DFT results

DFT (PBEsol) predicts that the (001) facet of pyrite-type iron ditelluride (15.4 Å film) (remark: doubtful: the gap is so narrow that the bands may be crossed or inverted) has a theoretical minimum direct energy gap of 0.021 eV.

DFT (PBEsol) gives La4PoTe3 (Pm-3m) a bulk modulus K of 60 GPa.

HSE06 hybrid DFT predicts that the (100) surface of LiMgBN2 (I-4m2) (11.3 Å film) has a surface energy of 0.72 J/m2.

PET-OMat-S (machine-learned potential) predicts that Zr3N4 (trizirconium tetranitride) (R-3m, #166) has a ΔE_f of -1.58 eV atom⁻¹.

DFT (PBEsol) predicts that Sr2Ga2Al (C2/m) has a ΔE_f of -0.41 eV atom⁻¹.

r2SCAN meta-GGA gives the (100) facet of Ti4N5 (I4/m, #87) (13.2 Å film) an electron work function of 3.33 eV.

r2SCAN meta-GGA gives the (110) facet of IrGe (Pnma, #62) (7.5 Å film) a surface energy of 1.89 J/m2.

HSE06 hybrid DFT predicts that GeC (germanium carbide) (P42/mnm, #136) has a directional harmonic mean hole mass ⟨1/m_h*⟩⁻¹ of 0.585 m_e.

r2SCAN meta-GGA predicts that Ag3AsSe4 (Pmn21, #31) has a lattice constant a of 8.084 angstrom, a unit cell dimension b of 7.423 angstrom, a lattice parameter c of 6.750 angstrom, a density of 5.858 g/cm3, an avg. NN distance r_NN of 2.453 angstrom and a minimum atomic pair distance r_min of 2.356 angstrom.

DFT (PBEsol) predicts that Ga4N3As (Cm) has a theoretical band gap of 0.00 eV.

HSE06 hybrid DFT predicts that SrScAu2Zn2 (C2/m, #12) has a theoretical band gap of 0.00 eV.

r2SCAN+D3(BJ) gives Nb4SbSe8 (F-43m, #216) a ΔE_f of -0.80 eV atom⁻¹.

GW (G0W0 from r2SCAN) gives Ba substituting for Sr (9-fold site) in SrGe2 (Pnma) (1 in 8) a theoretical largest eigenvalue gap in the neighborhood of the Fermi level of 0.998 eV and a theoretical E_gap (HOMO-LUMO) of 0.998 eV.

PET-OMAD-S (machine-learned potential) gives Sr2GeN2 (Cmce, #64) a volume of 18.3 Å3/atom. Experiment gives Sr2GeN2 (P42/mbc) a volume of 18.74 Å³/atom (diffraction).

HSE06 hybrid DFT gives ScPdCu2Ni2 (Imm2, #44) (remark: doubtful: it includes the strain energy of another functional's geometry) a ΔE_f of -0.36 eV atom⁻¹.

r2SCAN+D3(BJ)-ATM predicts that Ba2ThCu2Se5 (C2/m, #12) has an electron effective mass m* of 0.52 m_e.

r2SCAN meta-GGA predicts that Bi substituting for Se (site 1 of 3) in Cd3HgSe4 (Pmn21) (1 in 16) has a lattice constant a of 8.647 angstrom, a unit cell dimension b of 7.609 angstrom, a lattice parameter c of 7.173 angstrom, an average nearest-neighbor distance at the 4-coordinate dopant site of 2.832 angstrom and a ΔV/V (per-atom volumes) of 1.566 %.

r2SCAN meta-GGA predicts that orthorhombic EuCoO3 has a density of electronic states g(E) within roughly 0.4 eV on either side of the Fermi level of 0.508 states/eV per atom, a spin polarization near the Fermi level of 59.82 % and a maximum spin magnetic moment on a single atom of 6.195 μB.

DFT-LDA predicts that Ge3Si7C2 (Cm, #8) has a density of electronic states g(E) within roughly 0.4 eV on either side of the Fermi level of 0.077 states/eV per atom.

r2SCAN meta-GGA predicts that Sn substituting for Nb (6-fold site) in Ba2Nb2O7 (Cmc21) (1 in 8) has a net magnetic moment of the simulation cell (spin only) of 1 μB and a maximum spin magnetic moment on a single atom of 0.491 μB.

r2SCAN meta-GGA predicts that the (11-20) facet of CsHSe (R3m, #160) (14.0 Å film) has a surface energy of 0.17 J/m2.

HSE06+D3(BJ) predicts that a neutral missing Se atom in TiMo3S6Se2 (Pmm2, #25) (48-atom cell, from the pure elements) (remark: doubtful: it includes the strain energy of another functional's geometry) has a defect formation energy of 3.58 eV.

r2SCAN meta-GGA predicts that Y4AsP2 (P21/m, #11) has a density of electronic states g(E) within roughly 0.4 eV on either side of the Fermi level of 0.541 states/eV per atom.

HSE06 hybrid DFT gives the (100) facet of PtIn5 (I4/mcm, #140) (3.5 Å film) a density of electronic states g(E) within roughly 0.2 eV on either side of the Fermi level of 0.491 states/eV per atom.

r2SCAN+rVV10 gives the (10-10) facet of MgFe2 (P63/mmc, #194) (8.3 Å film) a density of electronic states g(E) within roughly 0.2 eV on either side of the Fermi level of 0.663 states/eV per atom, a spin polarization near the Fermi level of -55.56 % and a maximum spin magnetic moment on a single atom of 2.999 μB.

DFT (PBEsol) predicts that NiAg2Zn5 (I4/mmm, #139) (remark: without LO-TO splitting) has a highest optical phonon frequency at Γ of 207 cm^-1.

r2SCAN meta-GGA predicts that CaPtGe (Imm2, #44) has a ΔE_f of -0.98 eV atom⁻¹.

DFT-LDA predicts that Cs3AlGa2Bi3H3 (R3, #146) has a Hill shear modulus of 16.94 GPa, a Hill Young's modulus E_H of 42.41 GPa, an ω_max(Γ) of the simulation cell of 1692 cm^-1, a VRH Poisson's ratio of 0.252, a longitudinal sound velocity v_l (polycrystalline) of 2.933 km s⁻¹ and a polycrystalline transverse sound velocity of 1.689 km s⁻¹.

r2SCAN meta-GGA gives AlB2SbAs2 (Cm) (remark: doubtful: it relaxed to a cell whose proportions differ from the given one's by over 8%) a theoretical band gap of 0.00 eV.

r2SCAN meta-GGA gives the (11-20) surface of Pt2Zn4AlSi (P-6m2) (6.3 Å film) an avg. NN distance r_NN of 2.496 angstrom, a film thickness (nucleus to nucleus) of 4.366 angstrom and a minimum atomic pair distance r_min of 2.306 angstrom.

HSE06 hybrid DFT predicts that Hf6B3N2 (C2/m, #12) has a theoretical band gap of 0.00 eV.

vdW-DF2 predicts that Cu4In4Te3SeS4 (P1, #1) has a ΔE_f of -0.43 eV atom⁻¹.